According to DFT (PBE), HfNb₃O₈ [Pmm2] has a volume of 10.9 Å³ per atom.
According to DFT (PBEsol), In₃AsSb₂ [P3m1] (+1.5% biaxial strain in the (0001) plane) has an energy relative to the unstrained cell of 4.117 meV/atom and a mean in-plane stress, positive in tension of 1.324 GPa.
At the MACE-MPA-0 (machine-learned potential) level, MoAg₆ [Fm3̄m] (-0.5% uniaxial strain along [111]) shows a volume of 19.6 Å³ per atom.
According to DFT (PBEsol), ordered Ta₀.₅Nb₀.₅Co₃ [P6̄m2] (+1.2% biaxial strain in the (0001) plane) has a volume of 11.8 Å³ per atom.
At the PET-OMat-S (machine-learned potential) level, Mn₂HgGe [Pmmm] shows a volume of 15.8 Å³ per atom.
At the DFT (PBE) level, Hf3ZrO8 [Cmmm] shows a theoretical smallest direct gap of 3.675 eV.
At the RPBE level, body-centered cubic V (at 1.5 GPa) shows a density of states within about 0.2 eV of the Fermi level of 1.822 states/eV per atom and a mean Fermi velocity of 3.811 10⁵ m/s.
According to DFT (LDA), alpha-CsCl (at 1.5 GPa) has a theoretical smallest direct gap of 4.886 eV. As measured, CsCl (Pm-3m) at ambient pressure has a band gap of 8.3 eV.
At the DFT (LDA) level, Li5NaCl6 [C2/m] shows a theoretical band gap of 6.17 eV.
At the DFT (PBEsol) level, BeZn₃Te₄ [P3m1] (remark: without LO-TO splitting) shows a highest zone-center phonon of 462 cm⁻¹.
According to GW (G0W0 from PBEsol), TiSiC₂ [P3m1] (-1.5% biaxial strain in the (0001) plane) has a theoretical band gap of 1.62 eV.
According to DFT (PBE), ScGeSbTe₄ [I4̄m2] (-1.5% biaxial strain in the (001) plane) has a theoretical band gap of 0.00 eV.
At the DFT (PBEsol) level, B₃Al₂P₃As₂ [Imm2] shows a shear modulus (Hill average) of 75.23 GPa and a Young's modulus (Hill average) of 185.5 GPa.
According to DFT (PBEsol), W4CoNi [R-3m] has a density of states within about 0.2 eV of the Fermi level of 1.092 states/eV per atom, a spin polarisation near the Fermi level of -4.79 % and a largest spin moment on one atom of 0.621 μB.
At the SevenNet-l3i5 (machine-learned potential) level, Na2TaNbO6 [Fm-3m] shows a formation energy of -2.51 eV per atom.
At the GW (G0W0 from PBE) level, ZrGeO₄ [Cmmm] shows a theoretical smallest direct gap of 3.021 eV.
According to rev-vdW-DF2, GeSb₂SeTe₃ [R3m] (+1.6% biaxial strain in the (0001) plane) has a strain normal to the (0001) plane of -1.812 %.
According to DFT (PBEsol), SrPbSn₂O₆ [I4̄2m] has a volume of 13.4 Å³ per atom.
At the PBE+D3(BJ) level, In₃GaSe₃S [P3m1] (-3% biaxial strain in the (0001) plane) shows a hole mass (harmonic mean over directions) of 0.279 m_e, an energy relative to the unstrained cell of 13.99 meV/atom and a mean in-plane stress, positive in tension of -2.874 GPa.
According to DFT (r2SCAN), Li₂AgAl [F4̄3m] has a volume of 15.5 Å³ per atom. Experiment gives it a volume of 16.00 Å³/atom (diffraction).
According to PET-OMAD-S (machine-learned potential), LiZn₂InSe₄ [I4̄2m] has a lowest optical phonon at the zone centre (negative if imaginary) of 64.83 cm⁻¹.
At the DFT (PBEsol) level, PdNi [P3̄m1] (-3% biaxial strain in the (0001) plane, other dimensions held) shows a magnetic moment of 0.47 μB per atom.
At the DFT (PBEsol) level, SrSbP [P4/nmm] (+2.4% biaxial strain in the (001) plane) (remark: doubtful: the k-mesh, or the interpolation on it, may be too coarse) shows a density of states within about 0.2 eV of the Fermi level of 0.113 states/eV per atom.
At the DFT (PBE) level, EuAl₂Si₂ [P3̄m1] (+1.5% uniaxial strain along [0001], other dimensions held) (remark: doubtful) shows a density of states within about 0.2 eV of the Fermi level of 0.619 states/eV per atom and a spin polarisation near the Fermi level of 77.39 %.
According to DFT (r2SCAN), Sr₃HfTiO₇ [I4mm] (-2% biaxial strain in the (110) plane) has a strain normal to the (110) plane of 1.402 %.
According to DFT (PBEsol), a nanosheet of FeGa₂S₄ (remark: not the ground state) has a density of states within about 0.2 eV of the Fermi level of 0.612 states/eV per atom, a spin polarisation near the Fermi level of -42.32 % and a largest spin moment on one atom of 3.091 μB.
According to PET-OMat-S (machine-learned potential), Co₂NiCu₂ [P3m1] (+1.5% uniaxial strain along [0001], other dimensions held) has an energy relative to the unstrained cell of 2.283 meV/atom and a uniaxial stress, positive in tension of 4.284 GPa.
At the WC level, ZrMg [Pm3̄m] shows a bulk modulus of 77 GPa.
At the DFT (PBEsol) level, akimotoite (MgSiO₃) [R3̄] (+1% uniaxial strain along [0001]) (remark: without LO-TO splitting) shows a highest zone-center phonon of 766 cm⁻¹. When unstrained MgSiO3 (R-3) is measured, the highest zone-centre phonon is 802 cm⁻¹ (powder, 293 K, Raman spectroscopy).
At the GW (G0W0 from PBEsol) level, ZrPtS₄ [P2/m] (-1% biaxial strain in the (100) plane) shows a theoretical band gap of 1.17 eV.
At the non-SCC DFTB (tight binding) level, alpha-quartz SiO2 [P3221] (+2% biaxial strain in the (0001) plane, other dimensions held) shows a lowest optical phonon at the zone centre (negative if imaginary) of 96.38 cm⁻¹.
At the DFT (PBE) level, ordered W₀.₅Mo₀.₅N [Imm2] shows a density of states within about 0.4 eV of the Fermi level of 0.555 states/eV per atom.